DFT results

WB$_4$ in Immm, no. 71; HSE06; volume: 8.5 Å³/atom; vs measured: WB4 (P63/mmc): volume 7.42 Å³/atom (diffraction)
Cd₅SnSTeSe₄ in Cm; PBEsol; formation energy: -0.44 eV/atom
MgSnZn2O4 in Imm2; SevenNet-0+D3(BJ) (machine-learned potential); lowest optical phonon at the zone centre (negative if imaginary): -67.35 cm⁻¹
Sn5S2SeTe2 in R-3m; PET-MAD-S 1.6 (machine-learned potential); lowest optical phonon at the zone centre (negative if imaginary): -64.94 cm⁻¹
MgCd$_3$Zn$_2$Se$_6$ in Cm, no. 8; HSE06 (remark: doubtful: the differences between the cells may be largely numerical noise or rounding); calculated smallest direct gap: 1.963 eV
O in P4$_2$/mnm, no. 136; r2SCAN+D3(BJ) (remark: doubtful); lattice constant c: 3.450 Å
C$_6$H$_3$Cl$_3$ in C2/c, no. 15, ε$_{biax}$ = -2.4% in the (001) plane, all other strains zero; r2SCAN+D3(BJ); mean electron effective mass: 3.24 m_e
WIr$_3$Co$_2$ in C2/m, no. 12, [001] axis strained uniaxially by -2.25%; PBEsol; density of states within about 0.2 eV of the Fermi level: 1.140 states/eV per atom; spin polarisation near the Fermi level: -22.09 %; largest spin moment on one atom: 1.038 μB; energy relative to the unstrained cell: 6.167 meV/atom; uniaxial stress, positive in tension: -6.465 GPa
Hf$_4$Co$_2$Cu in R-3m, no. 166; LDA; density of states within about 0.2 eV of the Fermi level: 1.026 states/eV per atom
V2Cu in Fmmm; SG4; volume: 12.4 Å³/atom
WMo₂ReS₈, 2D sheet, uniaxial strain of -1% parallel to the shortest primitive vector; r2SCAN+rVV10; density of states within about 0.2 eV of the Fermi level: 0.327 states/eV per atom
PbH$_3$BrClF in Pnma, no. 62; LDA; mean electron effective mass: 1.45 m_e
Ta$_7$Mo in P4/mmm, no. 123, ε$_{biax}$ = +2% in the (001) plane, all other strains zero; PBEsol; density of states within about 0.2 eV of the Fermi level: 1.272 states/eV per atom; mean in-plane stress, positive in tension: 8.658 GPa
InAsS$_2$ in C2/m, no. 12; r2SCAN; calculated smallest direct gap: 1.341 eV
Na$_3$BrI$_2$ in Imm2, no. 44; HSE06; calculated band gap: 4.68 eV
Cr6FeCo5 in Immm; PBEsol; density of states within about 0.4 eV of the Fermi level: 1.115 states/eV per atom; spin polarisation near the Fermi level: 57.35 %; largest spin moment on one atom: 1.525 μB